crystal & space group & lab value & theory & result \\
\hline
Ir4Ag2B3 & Amm2 & - & DFT (r2SCAN) & 5d-projected local density of states at the Fermi level per eV per iridium atom 0.45; 4d-projected local density of states at the Fermi level per eV per silver atom 0.053; 2p-projected local density of states at the Fermi level per eV per boron atom 0.12 \\
BaMgZnGe2 & I-4m2 & - & DFT (r2SCAN) & volume 23.1 Å³/atom \\
InO6RhSr3 & R-3c & - & DFT (r2SCAN) & principal component of the electric field gradient at the strontium site 4.38 ×10²¹ V/m²; ηQ(Sr) 0.03; magnitude of CQ(Sr) 32.3 MHz; position of the highest-frequency peak in the strontium NQR spectrum 5.38 MHz; principal component of the electric field gradient at the indium site -9.02 ×10²¹ V/m²; ηQ(In) 0.00 \\
MgNi2Ti2 & P4/mbm & - & DFT (r2SCAN) & bare Drude plasma energy 3.09 eV; unscreened plasma energy (minimum over polarisation directions) 2.51 eV; energy of the lowest plasmon mode 14.59 eV; solar energy absorption of an opaque layer 42 %; T_vis of a 10 nm film 19 %; spectral width of the indefinite-permittivity range 0.00 eV \\
PdSnSb & P21/c & - & DFT (r2SCAN) & 4d-projected electron count per Pd site in the occupied bands 9.3; Pd 4d-band center vs. EF (occupied states) -3.85 eV; 5s-projected electron count per Sn site in the occupied bands 1.6; Sn 5s-band center vs. EF (occupied states) -7.16 eV; 5p-projected electron count per Sn site in the occupied bands 2.4; Sn 5p-band center vs. EF (occupied states) -3.20 eV \\
La4Bi2O9 & P1 & - & r2SCAN shifted to the HSE06 gap & refractive index n (λ → ∞) 2.01; electronic dielectric constant 4.05; n(589 nm) 2.07; long-wavelength Δn 0.077; birefringence value (Δn) at λ = 589 nm 0.091; reciprocal dispersive power 23 \\
I4Sn & P-43m & - & r2SCAN+rVV10 & 5s-projected electron count per Sn site in the occupied bands 1.3; occupied Sn 5s band center relative to the valence band maximum -7.73 eV; 5p-projected electron count per Sn site in the occupied bands 2.1; 5p-projected electron count per I site in the occupied bands 5.2; occupied I 5p band center relative to the valence band maximum -1.28 eV \\
CIn2Ni6 & P4/mmm & - & DFT (r2SCAN) & bare plasma frequency ωpl 3.32 eV; rms electron group velocity at EF 2.70 ×10⁵ m/s; ρλ 14.2 ×10⁻¹⁶ Ω m²; ħω_p,min 3.04 eV; maximum plasma frequency 3.46 eV; ρλ along the most favorable axis 13.2 ×10⁻¹⁶ Ω m² \\
AsAuMg & F-43m & - & DFT (r2SCAN) & bare Drude plasma energy 2.82 eV; energy of the lowest plasmon mode 13.32 eV; solar energy absorption of an opaque layer 61 %; T_vis of a 10 nm film 41 %; mean ε2 over 800–2500 nm (interband only, no Drude term) 12 \\
LaSc2Y & Amm2 & - & DFT (r2SCAN) & worst-axis resistivity scaling figure of merit ρ0 × λ 46.1 ×10⁻¹⁶ Ω m² \\
O2Te & C2/c & O2Te (P43212): bulk modulus 48.7 GPa (single crystal, resonant ultrasound down to 10 K) & r2SCAN+rVV10 & dE_g/dP 20.2 meV/GPa; calculated volumetric deformation potential of the energy gap -0.59 eV; bulk modulus under hydrostatic loading 29.2 GPa \\
LiMgCoF6 & P42nm & - & hybrid DFT (HSE06) & magnitude of the largest Co magnetic moment within atomic spheres 3.21 μ_B; magnitude of the largest F magnetic moment within atomic spheres 0.12 μ_B \\
In2O8SnTe & Cmmm & - & hybrid DFT (HSE06) & calculated minimum direct energy gap 2.45 eV; calculated E_gap with SO coupling 2.45 eV; calculated minimum direct band gap with spin-orbit coupling 2.45 eV \\
Al2TiBr8 & Pnnm & - & r2SCAN+U+rVV10 shifted to the HSE06 gap & na(589 nm) 1.89; refractive index along the b axis at 589 nm 1.88; refractive index along the c axis at 589 nm 1.82 \\
K2O4PuY & P2/m & - & DFT (r2SCAN) & m*_DOS (electrons) 9.5 mₑ; electron effective density of states (Nc) at 300 K 7.3e+20 per cm³; spacing of the two lowest conduction bands in the spin channel of the CBM 0.14 eV; valence-band density-of-states effective mass 15 mₑ; effective density of states in the valence band at 300 K 1.5e+21 per cm³; energy separation to the next valence band of the same spin 0.03 eV \\
CeCu2F8Na & I422 & - & r2SCAN+U & volume 13.1 Å³/atom \\
LaAmZr2O7 & Imma & - & DFT (r2SCAN) & m*_DOS (electrons) 10 mₑ; electron effective density of states (Nc) at 300 K 8.2e+20 per cm³; spacing of the two lowest conduction bands in the spin channel of the CBM 0.00 eV; energy of the opposite-spin conduction band minimum above the CBM 1.45 eV; effective mass of holes 5.5 mₑ; valence-band density-of-states effective mass 6.6 mₑ \\
InLa8Zn2 & C2/m & - & DFT (r2SCAN) & 5d-projected electron count per La site in the occupied bands 2.4; La 5d-band center vs. EF (occupied states) -1.09 eV; 4f-projected electron count per La site in the occupied bands 0.1; La 4f-band center vs. EF (occupied states) -0.74 eV; 3d-projected electron count per Zn site in the occupied bands 9.9; Zn 3d-band center vs. EF (occupied states) -7.16 eV \\
InLa4Ni & C2/c & - & DFT (r2SCAN) & colour parameter L* 82; colour parameter a* 0.00; b* 3; chroma C* 3 \\
La7N2Sn3 & Cmmm & - & DFT (r2SCAN) & bare Drude plasma energy 2.72 eV; unscreened plasma energy (minimum over polarisation directions) 2.34 eV; energy of the lowest plasmon mode 11.70 eV; solar energy absorption of an opaque layer 50 %; T_vis of a 10 nm film 30 %; spectral width of the indefinite-permittivity range 0.00 eV \\
CsPuSnI6 & P312 & - & hybrid DFT (HSE06) & calculated electronic band gap 2.41 eV \\
B2Rb2S5 & Pnma & - & r2SCAN+rVV10 & energy separation between the two highest valence bands 0.00 eV \\
B3Be2KO7 & Pmn2_1 & - & DFT (r2SCAN) & dE_g/dP 65.0 meV/GPa; calculated volumetric deformation potential of the energy gap -4.14 eV; calculated V(∂Eg^dir/∂V) -3.74 eV; bulk modulus under hydrostatic loading 63.6 GPa \\
Ca2CoH5 & I4mm & - & r2SCAN shifted to the HSE06 gap & refractive index n (λ → ∞) 2.46; electronic dielectric constant 6.04; n(589 nm) 2.62; long-wavelength Δn 0.394; birefringence value (Δn) at λ = 589 nm 0.469; direct-transition absorption onset at α = 1 × 10⁴ cm⁻¹ 1.47 eV \\